Computed values

At the r2SCAN meta-GGA level, Ga₂IrO₆ (P4₂/mnm) shows a calculated density of 7.72 g/cm3, a ΔE vs. competing phases of 46 meV per atom, an E_coh per atom of 4.75 eV per atom and a D(E_F) of 0.10 per eV per atom.

At the r2SCAN meta-GGA level, GdNiAl (P-62m) shows a volume per atom of 18 A^3/atom.

At the r2SCAN meta-GGA level, tetragonal pentamolybdenum trisilicide shows a calculated density of 8.24 g/cm3, a ΔE vs. competing phases of -27 meV per atom, an E_coh per atom of 5.67 eV per atom and a D(E_F) of 0.50 per eV per atom. Measurements on it find a density of 8.24 g/cm³ (tetragonal).

According to r2SCAN meta-GGA, the (0001) surface of LiNdS2 (R-3m) (another cut) (remark: may be polar) has a γ_surf of 1.1 J m-2.

According to r²SCAN+U+rVV10, Na6VBr8 (Fm-3m) has a volume per atom of 27 A^3/atom.

According to r²SCAN+U, Li2Co2(PO4)(P2O7) (P1) has a calculated density of 3.16 g/cm3 and a ΔE vs. competing phases of 42 meV per atom.

According to DFT (PBE), ZnIn2S4 (Pbam) has a calculated smallest direct band-gap energy E_g,dir of 0.63 eV. Experiment gives ZnIn2S4 (hexagonal, P63mc) a band gap of 2.4 eV (powder, UV-vis diffuse reflectance).

At the r2SCAN meta-GGA level, EuAlHO₂ (P4/mmm) shows a ΔH_f of -2.4 eV per atom.

At the r2SCAN meta-GGA level, Ti3Sn (Cmcm) shows a ΔH_f of -0.3 eV per atom.

At the optB86b-vdW level, PbO (R3) shows a net magnetic moment μ of 0.0 Bohr magnetons per atom.

At the r²SCAN+rVV10 level, KCeAuS3 (Cmcm) shows a volume per atom of 25 A^3/atom.

According to r²SCAN+rVV10, CsCl-type RbBr (Pm-3m) has a calculated density of 4.05 g/cm3, a ΔE vs. competing phases of -315 meV per atom and an E_coh per atom of 3.14 eV per atom. Measurements on RbBr (Fm-3m) find a density of 3.351 g/cm³ (single crystal, 298 K) and a cohesive energy of 3.05 eV per atom.

At the r2SCAN meta-GGA level, the (110) surface of Mo (Im-3m) shows an E_vac − E_F of 4.6 eV. In the lab, it shows a work function of 4.95 eV ((110) face).

At the r²SCAN+U, with Eu²⁺ and U = 5 eV level, Eu₂Pd₅AuH (Amm2) shows an energy position of the first unoccupied 4f state from r²SCAN+U of 9.4 eV and a top of the occupied 4f states (r2SCAN+U) of -0.6 eV.

According to r²SCAN+rVV10, Tl2SnTe5 (I4/mcm) has a ΔH_f of -0.2 eV per atom.

According to r2SCAN meta-GGA, Na4RhH5 (I4) has a ΔH_f of -0.3 eV per atom.

At the GW (G0W0 from r²SCAN) level, RbBF4 (R3m) (start: r²SCAN) shows a calculated E_g of 13.3 eV.

At the r2SCAN meta-GGA level, Sr2BiAlO6 (C2/m) shows a volume per atom of 13 A^3/atom.

According to DFT (PBE), h-tungstic oxide (P6/mmm) has a volume per atom of 15 A^3/atom. Experiment gives WO3 (P6/mmm) a volume of 14.99 Å³/atom (diffraction).

According to r²SCAN+rVV10, Ag₂ZnSe₂ (P-4m2) has a net magnetic moment μ of 0.0 Bohr magnetons per atom.

According to r²SCAN+rVV10, Mn₂TlAsTe (I4mm) has a volume per atom of 25 A^3/atom.

According to r2SCAN meta-GGA, Sn6SiO8 (F-43m) has a ΔH_f of -1.7 eV per atom.

At the HSEsol level, SrAl₂TeSe₃ (C2) shows a volume per atom of 28 A^3/atom.

At the r2SCAN meta-GGA level, Mn2FeRhPt2 (P4/nmm) shows a ΔH_f of -0.5 eV per atom.